crystal	symmetry	case	theory	remark	result	lab value
AlBiCaO₄	C2/m	-	r2SCAN+D3(BJ)	-	direction-averaged hole mass mh (harmonic mean) 3.914 m_e	-
Mo4S7Te	R3m	-	r2SCAN meta-GGA	-	crystallographic density Dx 5.270 g cm⁻³; average nearest-neighbor distance 2.428 Å; length of lattice vector a 7.054 Å; cell parameter along the c axis 16.14 Å; average Mo-site bond length (6 nearest neighbors) 2.480 Å	-
wolframite-type ScTaO4	P2/c	-3% uniaxial strain along [010], other dimensions held	GW (G0W0 from HSE06)	-	theoretical lowest direct bandgap 6.554 eV	-
LaIn2HgSi	I4mm	-	HSE06 hybrid DFT	-	ΔEf -0.30 eV per atom	-
CdBe7S5Se3	P3m1	-	HSE06 hybrid DFT	-	theoretical Eg 2.82 eV	-
Ca₃Se₂Te	P3̄m1	-	PET-OMat-S+D3(BJ) (machine-learned potential)	-	elastic modulus C44 40.62 GPa; Poisson's ratio (Hill) 0.230; polycrystalline longitudinal elastic wave velocity vl 4.690 km s⁻¹; transverse acoustic velocity vT in polycrystalline form 2.778 km s⁻¹; Debye temperature from elastic constants 304.6 K	-
BiBr₆KNa₂	R3	(0001) in-plane biaxial strain of -0.8%	HSE06 hybrid DFT	-	length of lattice vector a 7.565 Å; cell parameter along the c axis 20.85 Å; crystallographic density Dx 3.729 g cm⁻³; average nearest-neighbor distance 2.926 Å; smallest first-neighbour distance of bismuth 2.845 Å; maximum first-shell Bi–neighbour separation r_max 2.910 Å	-
LiRbS	F4̄3m	-	PET-MAD-S 1.6 (machine-learned potential)	-	ΔEf -1.02 eV per atom	-
AgAlAu₂	P4/mmm	-	HISS	-	electronic density of states near the Fermi level (within about 0.2 eV) 0.217 states/eV per atom	-
Bi₂Ge₃SeTe₅	R3m	-	rVV10	-	elastic modulus C33 39.43 GPa; elastic modulus C44 23.94 GPa; Poisson's ratio (Hill) 0.264	-
Cl₆FrKTi	F4̄3m	-	DFT (PBEsol)	without LO-TO splitting	highest phonon wavenumber at q = 0 (without LO–TO splitting) 326 1/cm	-
delafossite CuInO₂	-	+0.75% axial strain in the [112̄0] direction	DFT (PBEsol)	-	frequency of the lowest Γ-point optical mode (negative values denote imaginary frequencies) 125.1 1/cm	-
Ba2Cu2HfSeS4	C2/m	-	DFT (PBEsol)	-	ΔEf -1.45 eV per atom	-
Ru3Zn2Si	P2/m	-	r2SCAN meta-GGA	-	length of lattice vector a 4.215 Å; cell parameter along the b axis 2.919 Å; cell parameter along the c axis 6.699 Å; crystallographic density Dx 9.808 g cm⁻³; average nearest-neighbor distance 2.500 Å; mean nearest-neighbour (NN) distance of silicon for a coordination number of 8 2.495 Å	-
zinc blende MnTe	-	-	DFT (PBEsol)	not the ground state; without LO-TO splitting	highest phonon wavenumber at q = 0 (without LO–TO splitting) 189 1/cm	MnTe (F-43m): highest zone-centre phonon = 190 cm⁻¹ (film, 17 K, Raman scattering)
Cu₂In₂S₃Se₂Zn	Cm	-	SevenNet-0 (machine-learned potential)	-	compression modulus 54 GPa	-
ordered NbAs₀.₁₂₅P₀.₈₇₅	Cmm2	P = 6 GPa	DFT (PBEsol)	-	electronic density of states near the Fermi level (within about 0.4 eV) 0.239 states/eV per atom	-
Pt₂Ru₄TaW	C2/m	-	DFT (PBEsol)	-	average volume per atom 14.4 A^3/atom	-
CN₂Nb₂V	Cm	-	DFT (PBEsol)	-	length of lattice vector a 7.510 Å; cell parameter along the b axis 2.911 Å; cell parameter along the c axis 5.715 Å; crystallographic density Dx 7.558 g cm⁻³; average nearest-neighbor distance 2.123 Å; β angle of the conventional unit cell 103.2 deg	-
C₄CsN₃	P1̄	-	r2SCAN meta-GGA	-	crystallographic density Dx 1.907 g cm⁻³; average nearest-neighbor distance 1.450 Å; cell parameter along the b axis 9.071 Å; cell parameter along the c axis 10.08 Å	-
IrAuCu2	R3m	-	HSE06 hybrid DFT	without LO-TO splitting	highest phonon wavenumber at q = 0 (without LO–TO splitting) 234 1/cm	-
β-CN₂Sr	-	P = 2 GPa	PET-OMat-S (machine-learned potential)	-	orientation-averaged phonon thermal conductivity at room temperature 8.253 W m⁻¹ K⁻¹; phonon thermal conductivity perpendicular to the c-axis at room temperature 8.394 W m⁻¹ K⁻¹; lattice contribution to the c-axis thermal conductivity at room temperature 7.969 W m⁻¹ K⁻¹; directionally averaged lattice thermal conductivity at room temperature without isotope scattering 8.283 W m⁻¹ K⁻¹	-
AcF₆Ga	R3̄m	P = 4 GPa	PET-MAD-S 1.6+D3(BJ) (machine-learned potential)	without LO-TO splitting	highest phonon wavenumber at q = 0 (without LO–TO splitting) 629 1/cm	-
Ba₂IrO₆Pd	Fm3̄m	lattice fixed to that of Ba₂IrNiO₆	DFT (PBEsol)	doubtful; without LO-TO splitting	highest phonon wavenumber at q = 0 (without LO–TO splitting) 653 1/cm	-
RuYZn₂	I4/mmm	-	r2SCAN meta-GGA	-	electronic density of states near the Fermi level (within about 0.2 eV) 0.348 states/eV per atom; average band velocity magnitude at EF 6.455 10⁵ m/s; isotropically averaged Drude plasma energy 4.928 eV; intraband plasma energy for polarisation parallel to the basal plane 5.243 eV; ωp ∥ c 4.229 eV; orientation-averaged ρλ product 14.17 10⁻¹⁶ Ω m²	-
Ba3Mn2S6	I4/mmm	-	HSE06 hybrid DFT	-	average volume per atom 25.8 A^3/atom	-
L12 Pt₃Ti	Pm3̄m	-	r2SCAN meta-GGA	-	frequency of the lowest Γ-point optical mode (negative values denote imaginary frequencies) 101.8 1/cm	-
C15 Cr₂Nb	Fd3̄m	-	DFT (PBEsol)	without LO-TO splitting	highest phonon wavenumber at q = 0 (without LO–TO splitting) 416 1/cm	-
alpha-O₂Pt	P6₃mc	(0001) in-plane biaxial strain of -1%	DFT-LDA	-	strain-induced change in total energy 3.282 meV/atom; average in-plane stress (tensile positive) -4.856 GPa	-
AlC₂SiTi₄	P6̄m2	-	DFT-LDA	-	electronic density of states near the Fermi level (within about 0.2 eV) 0.401 states/eV per atom	-
CoFeGaV	F4̄3m	(001) in-plane biaxial strain of +1.6%, no out-of-plane cell relaxation	SevenNet-0 (machine-learned potential)	-	strain-induced change in total energy 7.323 meV/atom; average in-plane stress (tensile positive) 5.909 GPa	-
Y2Se3	C2/c	-	vdW-DF3-opt1	-	average volume per atom 27.9 A^3/atom	-